{"compound": "CeCrB4", "space_group": "Pbam", "method": "r2SCAN", "compression modulus [GPa]": 198}
{"compound": "ordered La2AsTe0.5S0.5", "space_group": "No. 74", "method": "r2SCAN+rVV10", "unscreened plasma energy of the conduction electrons [eV]": 3.50, "smallest principal value of unscreened ħω_p [eV]": 3.43, "ħω of the lowest plasmon [eV]": 1.43, "above-plasmon transparency window width [eV]": 0.42, "solar absorptivity of the opaque material [%]": 60, "luminous transmittance of a 10 nm thick film [%]": 62}
{"compound": "Ta4W3Fe", "space_group": "No. 47", "method": "r2SCAN", "ΔEf [eV atom⁻¹]": -0.06}
{"compound": "Hg2Pt3SnS6", "space_group": "P-3m1", "method": "HSE06", "calculated electronic band gap [eV]": 0.00}
{"compound": "TlTiF5", "space_group": "Imma", "method": "r2SCAN", "Tl 6s PDOS per atom integrated over occupied states": 1.9, "occupied Tl 6s band centre relative to the VBM [eV]": -1.25, "Tl 6p PDOS per atom integrated over occupied states": 0.3, "occupied Tl 6p band centre relative to the VBM [eV]": -3.30, "Ti 3d PDOS per atom integrated over occupied states": 1.7, "occupied Ti 3d band centre relative to the VBM [eV]": -4.14}
{"compound": "RbLiSnSb2", "space_group": "No. 119", "method": "r2SCAN+rVV10", "ΔEf [eV atom⁻¹]": -0.46}
{"compound": "δ-Eu2Si2O7", "space_group": "No. 62", "method": "r2SCAN", "me* [m₀]": 18.00}
{"compound": "SrMg4", "space_group": "I4/m", "method": "r2SCAN", "Re(ε) at 633 nm": -21, "imaginary part of the dielectric constant at a wavelength of 633 nm": 12}
{"compound": "Fe5Pd5Pt2", "space_group": "C2/m", "method": "r2SCAN", "net spin moment [Bohr magnetons per atom]": 1.51}
{"compound": "La3CoSn7", "space_group": "No. 38", "method": "r2SCAN", "compression modulus [GPa]": 65}
{"compound": "Ti4NbPt5", "space_group": "No. 123", "method": "r2SCAN", "C11 [GPa]": 406, "C12 [GPa]": 77.2, "C13 [GPa]": 157, "C33 [GPa]": 371, "C44 [GPa]": 119, "C66 [GPa]": 49.9}
{"compound": "langasite-type La3Ga5HfO14", "method": "r2SCAN", "calculated direct band gap [eV]": 4.55, "calculated band-gap energy (incl. SOC) [eV]": 4.51}
{"compound": "C5H6FN3O3", "space_group": "No. 11", "method": "r2SCAN+rVV10", "me* [m₀]": 4.40}
{"compound": "Zn3V2O8", "space_group": "C2/c", "method": "r2SCAN", "calculated volume deformation potential of the minimum direct band gap [eV]": 2.60, "inverse volume compressibility [GPa]": 83.5, "experiment": "Zn3V2O8 (orthorhombic ambient phase, Cmce): bulk modulus = 120 GPa (300 K, high-pressure synchrotron powder XRD)"}
{"compound": "In3SbSe2", "space_group": "No. 139", "method": "r2SCAN+rVV10", "Im ε_inter at ħω = 0.5 eV": 13, "Im ε_inter at ħω = 0.75 eV": 14, "Im ε_inter at ħω = 1 eV": 16, "Im ε_inter at ħω = 1.25 eV": 14, "Im ε_inter at ħω = 1.5 eV": 10, "Im ε_inter at ħω = 2 eV": 12}
{"compound": "Tl2MnCl4", "space_group": "P21/m", "method": "r2SCAN+U+rVV10", "m*h,b [m₀]": 1.1, "hole mass 6° off the ab-plane normal [m₀]": 9.8, "mh* (6° from a) [m₀]": 49}